Computed values

| formula | symmetry | case | expt. | method | remark | result |
|---|---|---|---|---|---|---|
| rhombohedral Zn5Hg2S5Te2 | R3m | - | - | Stillinger-Weber (force field) | - | C44 24.93 GPa; ν_VRH 0.345; isotropic aggregate VP 4.893 km s⁻¹; speed of sound (shear waves, polycrystal) 2.379 km s⁻¹; Debye temperature ΘD from the average sound velocity 276.8 K |
| tetragonal Ag2SrS2 | I41/amd | - | - | r²SCAN | - | calculated direct gap Eg,dir 2.494 eV |
| rhombohedral GaSc3AlN5 | R3m | - | - | r²SCAN | - | mean atomic volume 10.4 Å³ per atom |
| rhombohedral ZnCd3S3Se | R3m | - | - | PET-OMat-S (machine-learned potential) | - | bulk modulus K 54 GPa |
| IrPd3Zn4 | P4/mmm | - | - | MACE-MPA-0 (machine-learned potential) | - | mean atomic volume 14.3 Å³ per atom |
| rhombohedral WSc6O12 | R-3 | - | volume = 11.66 Å³/atom (diffraction) | SevenNet-0 (machine-learned potential) | - | mean atomic volume 11.7 Å³ per atom |
| orthorhombic Rh2Mo | Immm | - | - | r2SCAN-L | - | formation enthalpy -0.16 eV per atom |
| rhombohedral Cd4SnSeTe4 | R3m | - | - | GGA-PBEsol | - | calculated band gap 0.47 eV |
| tetragonal LiRb2OCl | P4/mmm | - | - | GGA-PBEsol | - | n∞ (orientational average) 1.711; ne − no -0.080 |
| rhombohedral CuSiAsO | R3m | - | - | PBEsol+D3 | - | calculated band gap 0.19 eV |
| Ba4Ta2O9 | P63/m | - | - | r2SCAN50 | - | calculated band gap 8.66 eV |
| orthorhombic SnInAgHf | Pmmm | - | - | GGA-PBEsol | - | ν_VRH 0.337; isotropic aggregate VP 3.756 km s⁻¹; speed of sound (shear waves, polycrystal) 1.863 km s⁻¹; Debye temperature ΘD from the average sound velocity 228.6 K |
| orthorhombic Al5PtMoNb | Pmm2 | - | - | GGA-PBEsol | - | formation enthalpy -0.47 eV per atom |
| hexagonal Cu3Pd | P63/mmc | - | - | GGA-PBEsol | - | formation enthalpy -0.09 eV per atom |
| cubic AlRhZrMg | F-43m | - | - | GGA-PBEsol | - | bulk modulus K 133 GPa |
| orthorhombic AuPtMo2 | Cmmm | constrained to the Nb2PtAu lattice | - | LDA | - | mean density of states in a window of roughly ±0.2 eV centred on EF 1.038 states/eV per atom; mean carrier speed at the Fermi energy 3.399 10⁵ m/s |
| orthorhombic ZnMg4S2Se3 | Imm2 | biaxial ε∥ = +0.75%, (001) plane | - | r2SCAN+D4 | - | mean atomic volume 23.9 Å³ per atom |
| CsAuSe3 | C2/c | +1.2% shear strain between [001] and [010] | - | r²SCAN | - | lowest ω_opt(Γ) (< 0 if imaginary) 15.47 cm⁻¹ |
| cubic SnAlPt | F-43m | - | - | r²SCAN | - | mean atomic volume 19.5 Å³ per atom |
| BaRhSnGe2 | I4mm | - | - | GGA-PBEsol | - | mean density of states in a window of roughly ±0.2 eV centred on EF 0.353 states/eV per atom; GH 40.43 GPa; VRH-averaged elastic modulus E 104.4 GPa; C11 143.7 GPa; C12 50.50 GPa; C13 56.40 GPa |
| trigonal TlSrO6I | P312 | - | - | AK13 | - | calculated band gap 2.71 eV |
| orthorhombic Sr5BaSi2O10 | Fmm2 | - | - | LDA | doubtful: it includes the strain energy of another functional's geometry | formation enthalpy -3.37 eV per atom |
| monoclinic BiInS | P21/m | - | - | GGA-PBEsol | - | density 6.881 g/cm^3; nearest-neighbor distance averaged over all atoms 2.657 angstrom; a-axis length 4.861 angstrom; unit-cell edge length b 4.088 angstrom; lattice parameter c 8.668 angstrom; lattice parameter β (conventional cell) 94.25 deg |
| monoclinic Bi3GaSe3Te3 | Pm | - | - | rVV10 | - | lowest ω_opt(Γ) (< 0 if imaginary) -61.50 cm⁻¹ |